At the GGA-PBE level, orthorhombic AsNbO4 in Pna2_1, No. 33 (+0.8% uniaxial strain parallel to [001]) (remark: doubtful) shows a reciprocal of the direction-averaged inverse hole effective mass of 5.162 mₑ. According to LDA, trigonal PbZrCO in P3m1, No. 156 (remark: doubtful: the gap is so narrow that the bands may be inverted) has an average electron effective mass of 0.64 mₑ. According to r²SCAN, trigonal Al3As2Sb in P3m1, No. 156 has a calculated bandgap of 1.04 eV. At the revTPSS level, orthorhombic HfTi2ZrO8 in Pmm2, No. 25 shows a calculated minimum direct band gap of 2.344 eV. According to HSE06@PBE, trigonal Mo2S3Se in P3m1, No. 156 (sheared by +1.2% between the [11-20] and [0001] axes) has a calculated bandgap of 1.16 eV. As measured, Mo2S3Se (alloy, P63/mmc) has an optical gap of 1.79 eV (1 layer, photoluminescence). At the r2SCAN+rVV10 level, tetragonal LaCuOS in P4/nmm, No. 129 shows a calculated bandgap of 1.95 eV. In experiments on it, the band gap is 3.1 eV (298 K). According to MACE-MPA-0+D3(BJ) (machine-learned potential), monoclinic Sn5S3Se7 in Cm, No. 8 (sheared by +6.75% between the [010] and [100] axes) has a strain energy of 8.680 meV atom⁻¹ and a τ of 1.689 GPa. At the GGA-PBE level, hexagonal Nb5C6 in P6_3/mcm, No. 193 shows a V/N of 12.0 Å^3/atom. At the GGA-PBEsol level, SnSiO4 in F-43m shows a ν (Hill average) of 0.406, a polycrystalline longitudinal elastic wave velocity vl of 7.311 km s⁻¹, a transverse acoustic velocity vT in polycrystalline form of 2.907 km s⁻¹ and an elastic Debye temperature θD of 347.9 K. At the GGA-PBE level, hexagonal Ta2ZrN3 in P-6, No. 174 shows a calculated bandgap of 0.00 eV. According to PBE+D3(BJ), orthorhombic CdHgPCl in Pmm2, No. 25 (-2.4% (010) biaxial strain) has a min. optical phonon freq. at Γ (imag. as negative) of 48.86 cm^-1. According to GGA-PBE, monoclinic Sr2MgB2O6 in C2/m, No. 12 (-0.75% (010) biaxial strain) has a strain energy of 1.027 meV atom⁻¹ and a direction-averaged in-plane stress σip (positive for tension) of -1.552 GPa. At the SevenNet-l3i5+D3(BJ) (machine-learned potential) level, Pb2HfZrO6 in R3m (+2.4% biaxial strain in the (11-20) plane, other dimensions held) shows a strain energy of 14.01 meV atom⁻¹ and a direction-averaged in-plane stress σip (positive for tension) of 5.924 GPa. At the GGA-PBEsol level, K2AgBr3 in P-3m1 (on the lattice of K2AgCl3) shows a static relative permittivity of 5.7. According to GGA-PBE, monoclinic GeSi2O6 in C2, No. 5 (-0.75% (001) biaxial strain) has a V/N of 13.5 Å^3/atom. At the rigid-ion Morse (force field) level, cubic BaSnO3 (+0.75% uniaxial strain parallel to [110]) (remark: without LO-TO splitting) shows a maximum zone-center phonon frequency (no LO-TO splitting) of 669 cm^-1. In the lab, BaSnO3 (cubic perovskite, Pm-3m) shows a highest zone-centre phonon of 723 cm⁻¹ (single crystal, LO3 mode, flux-grown, far-IR spectroscopy). At the MACE-MPA-0 (machine-learned potential) level, Rh3Si2 in P-3m1 (-1.5% biaxial strain in the (10-10) plane) shows a V/N of 13.9 Å^3/atom. According to GGA-PBEsol, orthorhombic PdNi6In5 in Imm2, No. 44 (+2% (001) biaxial strain) has a maximum first-shell Ni–neighbour separation r_max of 2.759 Å and an out-of-plane strain ε⊥ for the (001) orientation of -1.782 %. At the GGA-PBE level, hexagonal Li3Bi in P6_3/mmc, No. 194 (-1.6% uniaxial strain parallel to [0001]) shows an average transverse strain of 0.035 %. According to MACE-MPA-0+D3(BJ) (machine-learned potential), tetragonal BaTi2SnO6 in P4/mmm, No. 123 (remark: without LO-TO splitting) has a maximum zone-center phonon frequency (no LO-TO splitting) of 713 cm^-1. According to GGA-PBE, cubic YB6 in Pm-3m, No. 221 has a Fermi-level density of states of 0.120 states/eV per atom, a Hill shear modulus of 79.55 GPa, a modulus of elasticity (Hill average) of 206.8 GPa, an elastic constant C11 of 456.3 GPa, an elastic constant C12 of 30.63 GPa and an elastic constant C44 of 35.20 GPa. When YB6 (Pm-3m) is measured, the Young's modulus is 383 GPa. At the PET-MAD-S 1.6 (machine-learned potential) level, tetragonal Cs2IBr in P4/mmm, No. 123 (remark: without LO-TO splitting) shows a maximum zone-center phonon frequency (no LO-TO splitting) of 82 cm^-1. According to LDA, hexagonal Pd2In in P6_3/mmc, No. 194 has a N(E) within ~0.2 eV of EF of 0.344 states/eV per atom. At the GGA-PBE level, tetragonal HfVO4 in P4/mmm, No. 123 (at a pressure of 6 GPa) shows a N(E) within ~0.2 eV of EF of 0.278 states/eV per atom, a spin polarization P close to the Fermi level of 100 % and a highest spin magnetic moment among all atomic sites of 1.223 μB.